Calculated properties

Formula; Symmetry; System; Functional; Mean atomic volume [Å³ per atom]; lab value
monoclinic Cu₆SbAsS₈; Pm, monoclinic; (100) in-plane biaxial strain of +2.4%; PET-OMAD-S (machine-learned potential); 18.9; -
hexagonal Sc₂CO; P-6m2, hexagonal; -; LDA; 13.3; -
cubic CsSnCl3; Pm-3m; -; PET-MAD-S 1.6+D3(BJ) (machine-learned potential); 33.9; volume 33.35 Å³/atom (diffraction)
2H-MoSSe; P6₃mc, hexagonal; at 1 gigapascals; vdW-DF-C09; 18.3; -